According to derived from AMSET without the carriers' screening of phonons (r2SCAN's bands fitted to HSE06's, with spin-orbit coupling), and from the phonons' Boltzmann equation (r2SCAN), Ba2 Sb2 Zn1 in Ibam has a peak figure of merit with electrons at 600 K for the lattice scaled from 300 K of 0.5459.
At the r2SCAN+rVV10 level, stillwellite-type PrGeBO5 in P31 shows a formation energy of -2.8 eV per atom.
At the hybrid DFT (HSE06) level, Mg2 P2 Se6 in R-3 shows a calculated band gap of 3.0 eV.
At the DFT (r2SCAN) level, La2YC6 in C2/m shows a contrast of the reflectance between polarisations at 633 nm of 10 points.
At the DFT (r2SCAN) level, Pt3 Te2 in Cmcm shows a formation energy of -0.1 eV per atom.
According to Meep, on r2SCAN with the gap of HSE06, Ba1 In1 O6 Sb1 Sr1 in F-43m has a wire-grid extinction ratio at 193 nm of 6.2 dB and a wire-grid transmittance at 193 nm of 68 %.
At the DFT (r2SCAN) level, Ga2 Se5 in C2/m shows a density of 4.79 g/cm³, an energy above competing phases of 36 meV/atom and a cohesive energy of 3.08 eV/atom.
According to r2SCANh, Ca3 Ga3 O14 Sb1 Si2 in P321 has a volume of 12 Å³ per atom.
According to r2SCAN+rVV10, As1 Hf1 Si1 in P4/nmm has a formation energy of -0.8 eV per atom.
At the phonons at Γ and the response to a field (r2SCAN) level, Al1 B1 Cu2 S4 in I-4 shows a static permittivity, as AMSET was given it of 8.5 and a polar phonon's effective energy of 56 meV.
According to DFT (r2SCAN), Co1 Fe1 in Fd-3m has a bulk modulus of 199 GPa. Measurements on Co1 Fe1 (Pm-3m) find a bulk modulus of 188 GPa (300 K).
At the r2SCAN+rVV10 level, F6 In1 Sc1 in R-3 shows a density-of-states mass of the electrons of 0.69 mₑ, a density-of-states mass of the holes of 22.41 mₑ, an electrons' least distance to the next band, among the states near their edge of 1.04 eV, an electron mass in the lightest direction of 0.67 mₑ, an electron mass in the heaviest direction of 0.72 mₑ and a distance from the electrons' edge to the other spin's of 0.00 eV.